First-principles data

According to MS0, SnTe (R3m, rhombohedral) has an atomic volume of 31.5 Å³/atom. As measured, SnTe (Fm-3m) has a volume of 31.11 Å³/atom (diffraction). At the DFT-PBEsol level, W3VSi4 (Pmmm) shows an atomic volume of 13.8 Å³/atom. According to DFT-r2SCAN, NbV2Ga3 (C2/m) has an atomic volume of 14.6 Å³/atom. According to DFT (LDA), CdMgSe2 (P-4m2, tetragonal) has an atomic volume of 26.2 Å³/atom. At the vdW-DF3-opt2 level, Ti4MoPt (P4/mmm) shows an atomic volume of 15.8 Å³/atom. At the DFT-r2SCAN level, Cu2ZrSc3 (P4/mmm, tetragonal) shows an atomic volume of 19.2 Å³/atom. At the optPBE-vdW level, Mg4SSe3 (Pm-3m, cubic) (under uniaxial strain of +1.6% in the [110] direction) shows an atomic volume of 20.4 Å³/atom. According to DFT-PBEsol, ScCdAsS (R3m, rhombohedral) (remark: doubtful: it relaxed to a cell whose proportions differ from the given one's by over 8%) has an atomic volume of 26.1 Å³/atom. At the MS-PBEl level, Pd3Hf (Pm-3m, cubic) shows an atomic volume of 15.6 Å³/atom. As measured, Pd3Hf (P63/mmc) has a volume of 15.57 Å³/atom (diffraction). At the DFT-r2SCAN level, AlZnAsSe (R3m, rhombohedral) shows an atomic volume of 22.8 Å³/atom. At the DFT-HSE06 level, HgMnMg2Te4 (P3m1, trigonal) (remark: not the ground state) shows an atomic volume of 33.9 Å³/atom. At the SevenNet-0 (machine-learned potential) level, BiSc2KO6 (R3, rhombohedral) (under 8 GPa) shows an atomic volume of 13.1 Å³/atom.